Computed values

Formula, Symmetry, Case, measured, Functional, Remark, Result
Mg₆SnZnSe₈, "C2/m, no. 12", -2% biaxial strain in the (001) plane, -, HSE06@PBE, -, calculated band gap 0.74 eV
SrCaCu₂O₄, "P4/mmm, no. 123", -2% biaxial strain in the (110) plane, -, PBEsol, -, lattice parameter along the a axis 3.838 Å; lattice parameter c 6.454 Å; density 5.569 g cm⁻³; average nearest-neighbor distance 2.067 Å; minimum distance from Sr to its nearest neighbors 2.565 Å; longest Sr–neighbour distance in the first coordination sphere 2.565 Å
Pb2MgS3, P-3m1, -, -, PET-MAD-S 1.6 (machine-learned potential), -, lowest optical-branch frequency at the BZ center (negative for an imaginary mode) 31.42 1/cm
InGaPSb, P3m1, +1.2% biaxial strain in the (0001) plane, -, MACE-MPA-0+D3(BJ) (machine-learned potential), without LO-TO splitting, highest-frequency Γ mode without LO–TO splitting 326 1/cm
AuGaSeTe, P3m1, at 2 GPa, -, BLYP, -, calculated band gap 0.00 eV
CoNi4Si10, Immm, +1.2% biaxial strain in the (001) plane, -, PET-OMat-S (machine-learned potential), -, "E_strain 2.500 meV/atom; average in-plane normal stress (+ tensile, − compressive) 2.452 GPa"
Ni₄AlSi₃, "Pmc2₁, no. 26", -, -, PBE, -, atomic volume 12.4 Å^3/atom
niobium diselenide, -, "2D slab, +2.4% uniaxial strain in its plane, at right angles to a shortest lattice vector, other dimensions held", -, PBEsol, -, work function Φ 5.62 eV
CoNiSi₄, "P4/mmm, no. 123", -, -, LDA, -, formation energy -0.58 eV per atom
CuNi₄GaSe₈, "F-43m, no. 216", +1.5% biaxial strain in the (110) plane, -, PBEsol, doubtful, strain perpendicular to the (110) plane -1.553 %
ScGaO₃, "R32, no. 155", -, -, SevenNet-l3i5 (machine-learned potential), -, C44 66.66 GPa; VRH Poisson's ratio 0.320; polycrystalline longitudinal sound velocity 7.566 km/s; transverse acoustic velocity v_T in polycrystalline form 3.897 km/s; elastic-constant Debye temperature T_D 583.9 K
WMoS₃Se, "P3m1, no. 156", +1.6% biaxial strain in the (0001) plane, -, rev-vdW-DF2, -, calculated E_g^dir 0.867 eV
WPI, P-6m2, -, -, rSCAN, -, "near-Fermi-level density of states (DOS, window half-width ≈ 0.2 eV) 0.546 states/eV per atom"
ordered Zr₀.₈Hf₀.₂O₂, "Immm, no. 71", at 6 GPa, -, r²SCAN, doubtful, hole effective mass (harmonic mean over directions) 0.707 m_0
TaSnS₄, -, 2D slab, -, PBEsol, -, work function Φ 5.50 eV
Pt₂VSi, "P2₁/m, no. 11", -, -, PBEsol, -, calculated band gap 0.00 eV
germanium, -, -, bulk modulus 77.2 GPa, PET-OMAD-S (machine-learned potential), -, compression modulus 63 GPa
RbOs₂C₆, "Fd-3m, no. 227", -, -, PBEsol, -, density 5.200 g cm⁻³; average nearest-neighbor distance 2.197 Å; lattice parameter along the a axis 11.12 Å; average distance from the C site to its 2 nearest neighbors 1.979 Å
GaSr₂VO₆, "P4/mmm, no. 123", -, -, PBEsol, -, atomic volume 11.5 Å^3/atom
4H-GeC, P63mc, started as P63mc (form 2), -, PET-MAD-S 1.6+D3(BJ) (machine-learned potential), -, VRH shear modulus G 150.3 GPa; Hill Young's modulus E_H 354.4 GPa; energy relative to the P3m1 phase 2.54 meV/atom; VRH Poisson's ratio 0.179; H_V (empirical estimate) 22.69 GPa; polycrystalline longitudinal sound velocity 8.036 km/s
InGa3As2Sb2, Pm, -, -, PBEsol, -, atomic volume 26.9 Å^3/atom
gold, -, -, "band gap 0 eV (a metal, no gap)", PW91, -, calculated band gap 0.00 eV
Ba₂Mn₂Sb₂O, "P6₃/mmc, no. 194", -, -, AM05, -, total magnetic moment per atom 1.37 μ_B/atom
ordered YIn₀.₅Ga₂.₅, "I4/mmm, no. 139", -, -, PBE, -, C44 31.25 GPa; VRH Poisson's ratio 0.284; polycrystalline longitudinal sound velocity 4.053 km/s; transverse acoustic velocity v_T in polycrystalline form 2.226 km/s; elastic-constant Debye temperature T_D 269.4 K
HgPbSe₂, "P3m1, no. 156", -, -, r2SCAN0, -, calculated band gap 1.73 eV
AsNbO4, Pna21, +1.6% uniaxial strain along [001], -, HSE06@PBE, -, calculated band gap 4.44 eV
BiVSe₄, "P-6m2, no. 187", -, -, LDA, -, total magnetic moment per atom 0.13 μ_B/atom
33R-silicon carbide, -, +3% uniaxial strain along [11-20], "unstrained SiC (6H, P63mc): hole mass 1 m_e (single overall value)", mBJ, -, hole effective mass (harmonic mean over directions) 0.682 m_0
HfMn6Sn6, P6/mmm, +0.75% biaxial strain in the (0001) plane, -, PBE, -, total magnetic moment per atom 1.01 μ_B/atom
Ti3Ta2Nb3C4, P3m1, +3.6% biaxial strain in the (0001) plane, -, PBEsol, -, atomic volume 14.1 Å^3/atom
MoFeNi₂, "P4/mmm, no. 123", -, -, PBE, -, formation energy -0.01 eV per atom
defect chalcopyrite cadmium thiogallate, "I-4, no. 82", -, highest zone-centre phonon 367 cm⁻¹ (infrared reflectivity), PBE, without LO-TO splitting, highest-frequency Γ mode without LO–TO splitting 341 1/cm